Computed values

We ran GGA-PBE on a (11-20) slab of B2NP in R3m (5.8 Å film) and found that its ionisation energy is 5.16 eV.
We ran GGA-PBE on NiPd in R-3m and found that its mean atomic volume is 13.3 Å3/atom.
Measurements on AlScO3 (Pnma) find a volume of 9.30 Å³/atom (diffraction). When AlScO3 in Imma is calculated with SevenNet-l3i5 (machine-learned potential), the mean atomic volume is 9.8 Å3/atom.
When K12C2TeSe in P2/m is calculated with GGA-PBEsol, the calculated band-gap energy is 0.00 eV.
We ran GGA-PBEsol on a slab model of the (0001) surface of Te (about 14 Å thick) and found that its vacuum work function is 4.68 eV.
We ran PBE+D3(BJ) on an ultrathin sheet of ZrSeTe in P3m1 (3 layers) (remark: doubtful) and found that its vacuum work function is 5.00 eV.
We ran r²SCAN on a Mn_Mo center in AlMoB in C2/c (1 in 10) and found that its lattice parameter along the a axis is 3.205 Å, its cell length b is 13.94 Å, its cell length c is 3.089 Å, its doped-site bond distance d_avg, averaged over the 6 nearest neighbours is 2.319 Å and its relative change in volume per atom is -0.581 %.
We ran LDA on a Ge_Si center (site 2 of 2) in ZrHfCo4Si4 in P4/mmm (25% Ge) and found that its density of states within about 0.4 eV of the Fermi energy is 0.623 states/eV per atom.